Computed values

copper germanium sulfide [Cmc21] by hybrid DFT (HSE06) → computed band gap 1.50 eV; vs measured: Cu2GeS3 (Cc): band gap = 1.59 eV (exciton photoluminescence)
Ti3ScN4 [I4/mmm] by a learned potential, harmonic, on a structure that the potential relaxed and DFT didn't → minimum optical mode frequency at Γ from a machine-learning force field (MLFF, imaginary modes negative) 212 cm^-1, MLIP highest zone-center phonon frequency without the non-analytical correction 646 cm^-1, lowest cell-doubling zone-boundary phonon frequency (MLIP, imaginary modes shown as negative) 162 cm^-1, wavenumber of the largest imaginary mode from a machine-learned force field (written as negative, 0 if absent) 0 cm^-1, maximum phonon frequency (machine-learning potential) 704 cm^-1, mean phonon frequency ⟨ω⟩ (MLIP) 407 cm^-1
NaNbMoO6 [Pc] by DFT (r2SCAN) → mass density 4.45 g/cm³, cohesive energy 5.78 eV atom⁻¹
NaSi2BO6 [P43212] by DFT (r2SCAN) (remark: without LO-TO splitting) → maximum zone-center phonon frequency (no LO-TO splitting) 1218 cm^-1
Sb3S4Cl [C2/m] by r2SCAN, of the electrons alone, at long wavelengths → optical anisotropy Δn 0.578, n 4.006
NiLiN [Pmc21] by DFT (r2SCAN) → mass density 3.46 g/cm³, decomposition energy (negative if stable) 188 meV atom⁻¹, cohesive energy 3.79 eV atom⁻¹
Al3Pd2Y [P6/mmm] by DFT (r2SCAN) → formation enthalpy -0.90 eV atom⁻¹
ScLaS2 [R-3m] by linear response in PBEsol → electron-phonon coupling parameter λel-ph 0.35
NiMgY [Cmcm] by r2SCAN, for the best-conducting or the mean polarisation → lowest plasmon energy for the most conductive or the average polarisation 12.24 eV
RbSr(CO3)F [P-6m2] by at 0 K, r2SCAN → maximum rij^S 3.26 pm/V, maximum clamped electro-optic figure of merit n³r 12.2 pm/V, maximum clamped n³r/ε (ε along the applied field) 1.60 pm/V
barium diselenide [C2/c] by r2SCAN+rVV10 → mass density 4.96 g/cm³, decomposition energy (negative if stable) 11 meV atom⁻¹, cohesive energy 4.18 eV atom⁻¹; vs measured: density = 4.94 g/cm³ (ThC2 type, X-ray diffraction)
HgLi2Br4 [Pmn21] by r2SCAN+rVV10 → mass density 4.53 g/cm³, decomposition energy (negative if stable) 36 meV atom⁻¹, cohesive energy 2.60 eV atom⁻¹
Al4Pt2Li [R-3m] by DFT (r2SCAN) → second-highest principal plasma energy divided by the highest 1
sodium peroxide [P-62m] by r2SCAN+rVV10 (remark: without LO-TO splitting) → maximum zone-center phonon frequency (no LO-TO splitting) 866 cm^-1; vs measured: highest zone-centre phonon = 793 cm⁻¹ (powder, Raman spectroscopy)
barium azide [P63/m] by DFT (r2SCAN) → computed band gap 0.00 eV
CuPtCa2P2 [P-6m2] by r2SCAN+rVV10 → photon-energy span of the optically clear window above the lowest-lying plasmon mode 0.00 eV, spectral width of the hyperbolic region 0.67 eV, C* value in CIELAB colour space 7, L* colour parameter 68, a* (CIE 1976 L*a*b*) -2, b* value 7